Compound; Space group; System; Method; Remark; Result; lab value
Hf₃Si₃N₈; R3; -; PBEsol; -; average electron effective mass 1.05 m_0; -
alpha-cristobalite SiO2; P41212; +1.5% shear strain between [110] and [001]; BKS (force field); without LO-TO splitting; highest Γ-point phonon frequency 1236 cm-1; unstrained SiO2 (P41212): highest zone-centre phonon = 1196 cm⁻¹ (powder, infrared spectroscopy)
La₂Cl₃I₃; Amm2; +0.75% uniaxial strain along [100]; MACE-MPA-0+D3(BJ) (machine-learned potential); -; "E_strain 0.251 meV per atom; axial stress under uniaxial loading (tensile positive) 0.329 GPa"; -
alpha-Sn; Fd-3m; -; GFN1-xTB (tight binding); -; atomic volume 34.4 Å³ per atom; volume = 34.19 Å³/atom (diffraction)